First-principles data

| compound | symmetry | system | method | remark | result | expt. |
|---|---|---|---|---|---|---|
| InGa3O6 | R3 | -0.8% biaxial strain in the (0001) plane | PBE0@PBE | - | calculated E_g (direct) 4.706 eV | In0.5Ga1.5O3 (alloy, monoclinic beta-Ga2O3 type (dominant), C2/m): band gap 4.55 eV (film) |
| cubic CoSb2 | Pa-3 | - | PBEsol | - | formation energy per atom -0.08 eV atom⁻¹ | CoSb2 (P21/c): formation enthalpy -54 kJ/mol (298 K) |
| hexagonal AlBe2ClN2 | P-6m2 | - | GW (G0W0@LDA) | - | calculated electronic band gap 2.80 eV | - |
| cubic Al4As3Sb | P-43m | - | PET-OMAD-S+D3(BJ) (machine-learned potential) | - | mean atomic volume 23.7 Å3/atom | - |
| monoclinic AlNbO4 | C2/m | -3% biaxial strain in the (001) plane | PBE | - | cell length a 11.88 Å; cell length b 3.679 Å; cell parameter along the c axis 6.668 Å; mass density 4.390 g/cc; mean nearest-neighbour (NN) spacing 1.836 Å; shortest bond length from Al to its first coordination sphere 1.807 Å | AlNbO4 (C2/m): a = 12.156, b = 3.735, c = 6.489 Å (X-ray powder diffraction, on the paper's own axes) |
| tetragonal GeMg2S4Zn | P4mm | - | PBEsol | - | electronic density of states near the Fermi level (within about 0.2 eV) 0.050 states/eV per atom | - |
| 1T-Se2Ti | P-3m1 | - | rVV10 | - | electronic density of states near the Fermi level (within about 0.2 eV) 0.298 states/eV per atom; mean Fermi speed 3.465 10⁵ m/s | - |
| trigonal C2Hf2NNb | P3m1 | - | revPBE | - | mean atomic volume 12.0 Å3/atom | - |
| BaSrTi2O6 | Cm | +4.5% shear strain between [100] and [010] | PBEsol | - | conduction-band effective mass 0.62 mₑ | - |
| tetragonal Ba2O6SnZr | P4/mmm | +2.4% biaxial strain in the (001) plane, other dimensions held | mBJ | - | conduction-band effective mass 0.33 mₑ | - |
| zinc-blende BP | - | +3% uniaxial strain along [111] | PBE | - | calculated E_g (direct) 2.872 eV | BP (F-43m): smallest direct gap 4.25 eV (film, photo- and electroreflectance) |
| zinc-blende InP | F-43m | -4.5% biaxial strain in the (001) plane | PBEsol | - | wavenumber of the lowest-lying optical phonon at the Brillouin zone centre (negative if imaginary) 304.3 1/cm | - |
| orthorhombic CSi5Sn2 | Cmm2 | -2% uniaxial strain along [100] | PBEsol | - | largest C–ligand distance in the first coordination shell 1.964 Å; mean strain normal to the load axis 0.659 % | - |
| orthorhombic Ge2Si2TaTi | F222 | - | PW91 | - | mean atomic volume 15.4 Å3/atom | - |
| tetragonal AlGaP2 | P-4m2 | - | SevenNet-l3i5 (machine-learned potential) | - | formation energy per atom -0.54 eV atom⁻¹ | - |
| monoclinic CdCoO5P | C2 | - | r2SCAN | - | largest local spin magnetic moment μ_spin 2.920 μ_B | - |
| tetragonal CNV2 | P4/mmm | -0.8% biaxial strain in the (110) plane | PBE | - | strain perpendicular to the (110) plane 0.365 % | - |
| GeS | - | nanosheet | WC | - | E_vac − E_CBM 3.32 eV | - |
| Ge5Si | Imm2 | -1% uniaxial strain along [100] | PBEsol | - | mean atomic volume 22.3 Å3/atom | - |
| γ-Ni | - | - | PBE | - | electronic density of states near the Fermi level (within about 0.2 eV) 1.675 states/eV per atom; mean Fermi speed 2.821 10⁵ m/s; spin polarisation in the vicinity of the Fermi level -79.02 %; arithmetic mean of the Voigt and Reuss shear moduli 96.15 GPa; aggregate Young's modulus Y (VRH) 248.9 GPa; stiffness matrix element C11 281.6 GPa | shear modulus 76 GPa (fcc), Young's modulus 206 GPa (fcc), C11 261.2 GPa (0 K) |
| 1T-Te2Ti | P-3m1 | - | PBEsol | - | mass density 6.606 g/cc; mean nearest-neighbour (NN) spacing 2.744 Å; cell length a 3.696 Å; cell parameter along the c axis 6.440 Å; avg. NN distance at the Ti site (6 neighbors) 2.744 Å | density 6.34 g/cm³ (hexagonal), a = 3.777, c = 6.498 Å (diffraction structure refinement) |
| orthorhombic CuLi2P | Cmcm | - | PBEsol | - | formation energy per atom -0.53 eV atom⁻¹ | - |
| MnFeNi2 | Pmmm | - | r2SCAN | - | electronic density of states near the Fermi level (within about 0.4 eV) 0.563 states/eV per atom; largest local spin magnetic moment μ_spin 3.350 μ_B | - |
| orthorhombic CN2Ta3 | Imm2 | - | PBEsol | - | mean atomic volume 11.5 Å3/atom | - |
| monoclinic CrO8Ru2Ti | P2/m | - | PET-MAD-S 1.6 (machine-learned potential) | - | wavenumber of the lowest-lying optical phonon at the Brillouin zone centre (negative if imaginary) 121.7 1/cm | - |
| monoclinic AlInN2 | Cm | - | r2SCAN | - | wavenumber of the lowest-lying optical phonon at the Brillouin zone centre (negative if imaginary) 96.83 1/cm; ε_∞ (isotropic average) 5.564; orientationally averaged refractive index in the long-wavelength limit 2.359 | - |
| tetragonal AlGaGe2Mn2 | P4mm | - | MACE-MPA-0 (machine-learned potential) | - | B_0 100 GPa | - |
| monoclinic GeN8Si5 | Pm | +0.75% biaxial strain in the (001) plane | GFN1-xTB (tight binding) | - | conduction-band effective mass 0.92 mₑ | - |
| Ba2FeNbO6 | P4/mmm | - | PET-OMat-S (machine-learned potential) | not the ground state | wavenumber of the lowest-lying optical phonon at the Brillouin zone centre (negative if imaginary) -107.5 1/cm | - |
| monoclinic CoMgO2 | Cm | - | r2SCAN | - | calculated electronic band gap 1.23 eV | - |
| HT-CoLiO2 | - | - | PBEsol | without LO-TO splitting | ω_max(Γ) 587 1/cm | highest zone-centre phonon 595 cm⁻¹ (rhombohedral layered, Raman spectroscopy) |
| rhombohedral LuO6Sc2Y | R32 | - | SevenNet-l3i5+D3(BJ) (machine-learned potential) | - | wavenumber of the lowest-lying optical phonon at the Brillouin zone centre (negative if imaginary) -172.8 1/cm | - |